Simulation summary

We ran DFT-r2SCAN on Rh4ZnSi2 in P4/mmm and found that its volume is 14 A^3/atom.
When Ti3CSe in Cmcm, no. 63 is calculated with DFT-r2SCAN, the volume is 14 A^3/atom.
We ran DFT-r2SCAN on Cu2Te2Se in P-1, no. 2 and found that its volume is 24 A^3/atom.
We ran DFT-r2SCAN on TiCr3Al2C2 in P3m1, no. 156 and found that its volume is 12 A^3/atom.
When K2Pb2O3 in I2_13, no. 199 is calculated with r2SCAN+rVV10, the volume is 21 A^3/atom. Measurements on it find a volume of 21.31 Å³/atom (diffraction).
We ran r2SCAN+rVV10 on Ca2CuBe2P3 in P6_3/mmc, no. 194 and found that its volume is 17 A^3/atom.
We ran DFT-r2SCAN on La4SiO2 in R-3m, no. 166 and found that its volume is 24 A^3/atom.
We ran r2SCAN+U on Gd3FeO6 in Cmc2_1, no. 36 and found that its volume is 14 A^3/atom.
We ran r2SCAN+rVV10 on LiMgIn in P6_3/mmc, no. 194 and found that its volume is 21 A^3/atom.
When Sm2(CN2)3 in C2/m, no. 12 is calculated with optB86b-vdW, the volume is 13 A^3/atom.
We ran DFT-r2SCAN on NbCuGe in P4/nmm, no. 129 and found that its volume is 15 A^3/atom.
We ran r2SCAN+rVV10 on Cu2SiTe2Se in Imm2, no. 44 and found that its volume is 24 A^3/atom.
When Cu2MgIn2S5 in Cm, no. 8 is calculated with r2SCAN+rVV10, the volume is 21 A^3/atom.
When SrSiTeO6 in P312, no. 149 is calculated with DFT-HSE06, the volume is 13 A^3/atom.
When Sc9Ga3O2 in P-3m1, no. 164 is calculated with DFT-r2SCAN, the volume is 18 A^3/atom.
We ran DFT-r2SCAN on MgZrN2 in I4_1/amd, no. 141 and found that its volume is 11 A^3/atom.